Simulation summary

1. AgNa2H3 (Cmc2_1): DFT-r2SCAN cell volume per atom 14.3 Å³/atom
2. Ir4DyB4 (P4_2/n): DFT-PBE cell volume per atom 12.9 Å³/atom
3. Ni3Co (P6_3/mmc): DFT-PBE cell volume per atom 10.9 Å³/atom
4. Nb5Eu2O9 (P4/mmm): DFT-r2SCAN cell volume per atom 12.9 Å³/atom
5. Ni3TeO6 (trinickel tellurate) (R-3): r2SCAN+U cell volume per atom 10.9 Å³/atom; vs experiment: Ni3TeO6 (R3): volume = 10.37 Å³/atom (292 K, diffraction)
6. LuPtAl (Pnma): DFT-r2SCAN cell volume per atom 18.7 Å³/atom
7. TiSi2O6 (Fdd2): DFT-r2SCAN cell volume per atom 17.0 Å³/atom
8. TiCoNa2O4 (Imma): DFT-r2SCAN cell volume per atom 10.4 Å³/atom
9. Pb5S2Br6 (C2/m): HSE06+D3 cell volume per atom 30.1 Å³/atom
10. Co2LaNaO6 (P2_1): DFT-r2SCAN cell volume per atom 10.7 Å³/atom
11. B2 BeTi, non-spin-polarized: DFT-r2SCAN cell volume per atom 12.6 Å³/atom
12. AuCo3N (Pm-3m): DFT-r2SCAN cell volume per atom 11.2 Å³/atom
13. BaTe (Cmcm): DFT-PBE cell volume per atom 41.2 Å³/atom; vs experiment: BaTe (Fm-3m): volume = 42.62 Å³/atom (diffraction)
14. Mn2Li2OSe2 (I4/mmm): r2SCAN+rVV10 cell volume per atom 16.1 Å³/atom
15. ScNiSe (Pnma), non-spin-polarized: DFT-r2SCAN cell volume per atom 15.3 Å³/atom
16. LuSBr (Pmmn): DFT-PBE cell volume per atom 32.8 Å³/atom